Within HSE06 hybrid DFT, TiSiO4 in Ima2 (at 3 GPa) is found to have a calculated smallest direct gap of 5.838 eV.

When GaP0.5As0.5 (alloy, F-43m) is measured, the smallest direct gap is 2.04 eV (polycrystal, 1e+17 carriers per cm³, 300 K, electroreflectance). CuAu-ordered GaP$_{0.5}$As$_{0.5}$ (ε$_{biax}$ = -2% in the (001) plane) was studied in HSE06@PBE, where its calculated smallest direct gap equals 2.035 eV.

HfGe$_2$Si$_3$N$_8$ in C2 (ε$_{biax}$ = -1% in the (001) plane) was studied in HSE06@PBE, where its calculated smallest direct gap equals 3.373 eV.

Experimentally, unstrained CuI (γ, F-43m) has a band gap of 3.1 eV (direct). Within HSE06 hybrid DFT, γ-CuI (ε$_{biax}$ = +2% in the (111) plane) is found to have a calculated smallest direct gap of 1.972 eV.

Within DFT (PBEsol), ordered In$_{0.625}$Al$_{0.375}$N in C2/m is found to have a calculated smallest direct gap of 1.306 eV.

zincblende Si$_{0.5}$Ge$_{0.5}$ (ε$_{biax}$ = +3.6% in the (110) plane) was studied in SCAN, where its calculated smallest direct gap equals 1.053 eV.

InGaPAs in R3m was studied in r2SCAN meta-GGA, where its calculated smallest direct gap equals 0.314 eV.

SnCdHgSe$_3$ in P3m1 was studied in r2SCAN+SOC, where its calculated smallest direct gap equals 0.794 eV.

ZrTiCo$_2$As$_2$ in P$\bar{4}$m2 was studied in PBE0, where its calculated smallest direct gap equals 2.508 eV.

As measured, unstrained SrTiO3 (cubic perovskite, Pm-3m) has a smallest direct gap of 3.77 eV (single crystal, 300 K, spectroscopic ellipsometry). Within GW (G0W0@PBE), cubic SrTiO$_3$ (-1.6% axial strain in the [111] direction) is found to have a calculated smallest direct gap of 3.593 eV.

Within HSE06@PBE, ordered ZnS$_{0.75}$Se$_{0.25}$ in P3m1 (ε$_{biax}$ = +1% in the (0001) plane) is found to have a calculated smallest direct gap of 2.727 eV.

HfSiGe$_2$ in P3m1 was studied in r2SCAN meta-GGA, where its calculated smallest direct gap equals 0.293 eV.

ordered Hf$_{0.5}$Ti$_{0.5}$O$_2$ in Pmmm ([001]–[100] shear strain: +4.5%) was studied in PBE0, where its calculated smallest direct gap equals 4.116 eV.

In the lab, InSe (P-6m2) shows a band gap of 1.31 eV (4 K, near-band-edge photoluminescence peak). Within LDA (VWN), epsilon-InSe (remark: doubtful: the gap is so narrow that the bands may be crossed or inverted) is found to have a calculated smallest direct gap of 0.101 eV.

MgSnO$_2$ in P4mm (fixed CdSnO$_2$ cell) was studied in rev-vdW-DF2, where its calculated smallest direct gap equals 1.897 eV.

Experiment gives unstrained Cs2O (R-3m) a smallest direct gap of 2.2 eV (powder, 4.2 K, optical absorption). Within HSE06@PBE, anti-CdCl2-type Cs2O in R-3m (-2.25% biaxial strain in the (0001) plane) is found to have a calculated smallest direct gap of 2.950 eV.

Experiment gives unstrained MgO (Fm-3m) a band gap of 7.8 eV. Within r2SCAN meta-GGA, wurtzite MgO (fixed ZnO cell) is found to have a calculated smallest direct gap of 4.299 eV.

In experiments on GaP (F-43m), the smallest direct gap is 2.78 eV (zincblende, 300 K, at zone centre). Within optB88-vdW, 3C-GaP is found to have a calculated smallest direct gap of 1.343 eV.

magnesite (MgCO$_3$) (ε$_{biax}$ = -1.5% in the (11$\bar{2}$0) plane) was studied in DFT (PBE), where its calculated smallest direct gap equals 5.596 eV.

Measurements on ZrO2 (tetragonal, P42/nmc) find a smallest direct gap of 5.87 eV (film, nanostructure, 5 nm layers in Al2O3 nanolaminate, Al2O3 absorption subtracted, optical transmission and reflection). Within vdW-DF, tetragonal ZrO$_2$ (ε$_{biax}$ = +3.6% in the (001) plane) is found to have a calculated smallest direct gap of 3.423 eV.

Within PBE+D3(BJ), ordered Cd$_{0.75}$Zn$_{0.25}$Se in P3m1 (ε$_{biax}$ = -1.5% in the (0001) plane) is found to have a calculated smallest direct gap of 0.631 eV.

Within r2SCAN meta-GGA, zincblende BeS in F$\bar{4}$3m is found to have a calculated smallest direct gap of 6.202 eV.

Experimentally, unstrained TiO2 (rutile, P42/mnm) has a smallest direct gap of 3.2 eV. rutile TiO$_2$ (+1% axial strain in the [001] direction) was studied in PW91, where its calculated smallest direct gap equals 1.853 eV.

PbSrZr$_2$O$_6$ in Amm2 (fixed BaSrZr$_2$O$_6$ cell) was studied in HSE06@PBE, where its calculated smallest direct gap equals 5.028 eV.